Simulation summary

We ran EAM (force field) on hexagonal Co3 Ni2 Pd1 in P6̄m2, no. 187 ((112̄0) plane strained biaxially by -1.5%) (remark: without LO-TO splitting) and found that its maximum zone-center phonon frequency (no LO-TO splitting) is 320 cm^-1.
We ran PET-MAD-S 1.6 (machine-learned potential) on tetragonal Cu1 P2 Sn1 in I4̄2d, no. 122 and found that its G_VRH is 19.81 GPa, its Young's modulus E in the Hill approximation is 54.67 GPa, its C11 is 89.96 GPa, its C12 is 70.27 GPa, its C13 is 66.68 GPa and its C33 is 95.72 GPa.
We ran r2SCAN+D3(BJ) on VF2Cl2 in P2/c (at 4.5 GPa) and found that its average volume per atom is 15.9 Å³/atom.
Experimentally, Cu1 In1 S2 (I-42d) has a volume of 21.22 Å³/atom (diffraction). When rhombohedral Cu1 In1 S2 in R3m, no. 160 is calculated with DFT (PBEsol), the average volume per atom is 20.7 Å³/atom.